LaSi3O2 [P-3m1, No. 164] by r2SCAN => net magnetic moment μ 0.0 μB per atom
Li2La2Se3 [R-3m, No. 166] by r2SCAN+rVV10 => net magnetic moment μ 0.0 μB per atom
BaSO4 [Pnma, No. 62] by r2SCAN => net magnetic moment μ 0.0 μB per atom
Y3CO [C2/m, No. 12] by r2SCAN => net magnetic moment μ 0.0 μB per atom
BaSn7S8 [Cm, No. 8] by r2SCAN => net magnetic moment μ 0.0 μB per atom
Ba2Si5O12 [P213] by r2SCAN0 => net magnetic moment μ 0.0 μB per atom
OsSn2 [Cmce] by r2SCANh => net magnetic moment μ 0.0 μB per atom
YZrO3 [C2, No. 5] by r2SCAN => net magnetic moment μ 0.0 μB per atom
Po2Te3 [P3121, No. 152] by PBEsol => net magnetic moment μ 0.0 μB per atom
Ni2FeS2 [C2] by r2SCAN => net magnetic moment μ 0.0 μB per atom
In3Sn [Pm-3m, No. 221] by r2SCAN => net magnetic moment μ 0.0 μB per atom
CsAuBr3 [Pm-3m] by rev-vdW-DF2 => net magnetic moment μ 0.0 μB per atom
MgAl2O4 spinel by HSE06 => net magnetic moment μ 0.0 μB per atom
Hg2PI [I-42d, No. 122] by PBEsol => net magnetic moment μ 0.0 μB per atom
delafossite CuFeO2 [R-3m] by r2SCAN+U+rVV10 => net magnetic moment μ 0.0 μB per atom [lab value: saturation moment per atom 1.25 μB (delafossite, rhombohedral, powder, in a saturating field, 8 K, pulsed-field magnetization)]
TcRuSi [Pnma] by r2SCAN => net magnetic moment μ 0.0 μB per atom
Si13C14P [R3] by r2SCAN => net magnetic moment μ 0.0 μB per atom
CaAgCdO3 [P-1, No. 2] by r2SCAN => net magnetic moment μ 0.0 μB per atom
YPd2Sn [Fm-3m] by PBEsol => net magnetic moment μ 0.0 μB per atom
AgBiP2Se6 [R3] by r2SCAN => net magnetic moment μ 0.0 μB per atom
V2O5 [I4/mmm, No. 139] by r2SCAN+rVV10 => net magnetic moment μ 0.0 μB per atom
Ta3Be2GaC [Fd-3m] by PBEsol => net magnetic moment μ 0.0 μB per atom
TcN [F-43m, No. 216] by HSE06+D3 => net magnetic moment μ 0.0 μB per atom
Lu2CuFeO6 [P21/c, No. 14] by r2SCAN+U => net magnetic moment μ 0.3 μB per atom